1. Pt2SnHfTe8 (space group C2/m, No. 12): r2SCAN+rVV10 density of states within about 0.4 eV of the Fermi level 0.300 states/eV per atom
2. CrO (space group P-62m): r2SCAN (remark: not the ground state) volume 11.0 Å³ per atom
3. FeKF6 (space group R-3, No. 148): PBEsol (remark: doubtful) hole mass (harmonic mean over directions) 4.836 m_e
4. Zn3Cd3SSe5 (space group Cm, No. 8): BLYP+D3 calculated smallest direct gap 1.020 eV
5. Bi2SbTe3 (space group P-3m1, No. 164), [0001] axis strained uniaxially by -4.5%: vdW-DF3-opt1 volume 32.7 Å³ per atom
6. NbW3S7Te (space group P3m1): r2SCAN+D3(BJ) lattice constant a 3.249 Å, lattice constant c 25.09 Å, density 7.213 g/cm³, mean distance to the nearest neighbour 2.450 Å
7. MgCd2SnSe4 (space group Imm2): rev-vdW-DF2 density of states within about 0.2 eV of the Fermi level 0.165 states/eV per atom
8. Al2CoPd6 (space group Fmmm, No. 69), under biaxial strain of +2% in the (001) plane: PBEsol lattice constant a 4.066 Å, lattice constant b 10.62 Å, lattice constant c 11.71 Å, density 9.873 g/cm³, mean distance to the nearest neighbour 2.532 Å, shortest distance from Al to its first shell of neighbours 2.501 Å
9. Sr2HfBiO6 (space group P-1): SevenNet-0 (machine-learned potential) (remark: without LO-TO splitting) highest zone-center phonon 691 cm⁻¹
10. AgVO3 (space group C2/m): r2SCAN volume 14.3 Å³ per atom; vs experiment: AgVO3 (C2/c): volume 14.08 Å³/atom (diffraction)
11. AlAuS2 (space group P4_2/m, No. 84): r2SCAN hole mass (harmonic mean over directions) 0.899 m_e, shear modulus (Hill average) 7.81 GPa, Young's modulus (Hill average) 19.30 GPa, elastic constant C11 16.27 GPa, elastic constant C12 0.73 GPa
12. Li6AsSb (space group P-6m2): LDA formation energy -0.71 eV per atom